compound & symmetry & system & functional & remark & result & lab value \\
\hline
SnSi$_4$O$_9$ & C2, #5 & - & r2SCAN & doubtful & electron effective mass 1.44 m_0 & - \\
FeRh$_3$Al$_2$ & P4/mmm, #123 & uniaxially strained by -1.5% along [100] & r2SCAN & - & N(E) within ~0.2 eV of E$_F$ 0.364 states/eV per atom; degree of spin polarisation around E$_F$ -44.83 %; maximum site-projected spin moment 3.441 Bohr magnetons; strain energy 2.302 meV/atom; stress along the uniaxial loading direction (positive for tension) -3.800 GPa & - \\
Sr2BaCaMg2P2As2 & Cm & - & PBEsol & - & electron effective mass 0.37 m_0 & - \\
AgMnInS3 & P1 & - & HSE06 & - & maximum site-projected spin moment 4.437 Bohr magnetons & - \\
Sc2In2N & R-3m & - & LDA & - & N(E) within ~0.2 eV of E$_F$ 0.589 states/eV per atom & - \\
ZrNbAl$_4$ & F$\bar{4}$3m, #216 & (001) biaxial strain, ε = -0.5% & optB86b-vdW & - & atomic volume 16.5 Å³/atom & - \\
NbZrTa2Ge2 & I4mm & - & LDA & - & calculated band gap 0.00 eV & - \\
BaCaGa & P$\bar{1}$, #2 & - & PET-OMAD-S (machine-learned potential) & - & atomic volume 34.1 Å³/atom & - \\
ordered Mg$_{0.6}$Zn$_{0.4}$Te & I$\bar{4}$m2, #119 & - & PET-OMat-S (machine-learned potential) & without LO-TO splitting & top zone-centre optical mode 286 cm^-1 & - \\
InSbV$_2$O$_8$ & P2, #3 & - & r2SCAN & - & formation energy per atom -2.06 eV atom⁻¹ & - \\
ordered Ga$_{0.75}$Al$_{0.25}$N & I$\bar{4}$2m, #121 & - & GFN1-xTB (tight binding) & - & atomic volume 12.8 Å³/atom & - \\
Ca4NAsTe & Cmcm & - & PET-OMAD-S (machine-learned potential) & - & compression modulus 51 GPa & - \\
MgLaIr2Ge2 & P-3m1 & - & vdW-DF-cx & doubtful: it includes the strain energy of another functional's geometry & formation energy per atom -0.64 eV atom⁻¹ & - \\
BaAuSn$_3$ & I4mm, #107 & - & optB86b-vdW & - & atomic volume 28.5 Å³/atom & volume = 27.75 Å³/atom (293 K, diffraction) \\
fluorite-type PtSn2 & Fm-3m & - & r2SCAN & - & atomic volume 22.8 Å³/atom & volume = 22.19 Å³/atom (diffraction) \\
TiAuAl & P-6m2 & - & PBEsol & - & atomic volume 16.3 Å³/atom & - \\